First-principles data

r2SCAN run on rhombohedral BaP2HfO6 in R-3m, #166, on the lattice of BaB2HfO6 (remark: doubtful: a control may not isolate what it is meant to, or may not be quite as described) finished: bulk modulus = 121 GPa
AK13 run on MgGeAs2 in I-42d, at 1 GPa finished: electron effective mass = 0.23 m_e
PBEsol run on orthorhombic Nb2Ni in Fmmm, #69 finished: lowest optical phonon at the zone centre (negative if imaginary) = 127.0 cm⁻¹
PBEsol run on rhombohedral RuPd3GeSi3 in R3, #146 finished: density = 8.693 g/cm³, mean distance to the nearest neighbour = 2.508 Å, lattice constant a = 6.777 Å, lattice constant c = 8.317 Å, mean distance from the Pd site to its 13 nearest neighbours = 2.748 Å
PBEsol+SOC run on tetragonal UPSe in P4/nmm, #129, +1.6% uniaxial strain along [001] finished: magnetic moment = 0.53 μB/atom [experimental value: unstrained UPSe (I4/mmm): saturation moment per atom = 0.3433 μB (5 K, spontaneous moment from easy-axis magnetisation)]
rVV10 run on monoclinic ethenetetracarbonitrile in P21/c, #14 finished: shear modulus (Hill average) = 4.82 GPa, Young's modulus (Hill average) = 12.62 GPa, Poisson's ratio (Hill average) = 0.309
r2SCAN+rVV10 run on monoclinic Sn2GeZnSe4 in Pm, #6 finished: volume = 26.3 Å³/atom
MACE-MPA-0 (machine-learned potential) run on monoclinic RhCoNi2Pt2 in Cm, #8 finished: volume = 13.4 Å³/atom
AM05 run on monoclinic Sr3Ga2As4 in C2/c, #15 finished: theoretical smallest direct gap = 0.770 eV
HSE06 run on cubic K4Ta3NbO12 in Im-3m, #229 finished: volume = 12.7 Å³/atom
PBEsol run on wurtzite beryllium telluride (remark: doubtful) finished: electron effective mass = 0.36 m_e
GFN1-xTB (tight binding) run on InGa3As3Bi in R3m finished: volume = 27.4 Å³/atom